Calculated properties

PBEsol predicts that a HfPdO3(11-20) slab (R-3, #148) (slab thickness = 5.5 Å) (remark: doubtful: the cells may differ in a second way, such as a distortion that only some of them made, so their differences needn't come from the stated change) has an ionization potential of 5.88 eV.
LDA predicts that a Cd4S3Se(010) slab (Cm, #8) (slab thickness = 10.6 Å) has an ionization potential of 6.18 eV.
revTPSS gives the (001) surface of rutile MgF2 (P42/mnm) (7.7 Å film) an ionization potential of 7.81 eV.
PBE predicts that the (010) surface of Hg2SSe (Cm) (4.3 Å film) has an ionization potential of 5.48 eV.
r2SCAN+D4 predicts that the (110) surface of ZnTe (F-43m) (8.7 Å film) has an ionization potential of 5.43 eV. In experiments on it, the ionisation energy is 5.76 eV ((110) face).
r2SCAN+D3(BJ)-ATM predicts that a nanosheet of Bi2Sb2Se3Te3 (Cm, #8) (3 ML) (remark: doubtful) has an ionization potential of 5.73 eV.
WC gives an alpha-cristobalite-like CO2(001) slab (P4_12_12, #92) (slab thickness = 9.9 Å) an ionization potential of 8.83 eV.
PBEsol gives a Zn2CdS2Se(100) slab (I-4m2, #119) (slab thickness = 7.9 Å) an ionization potential of 5.82 eV.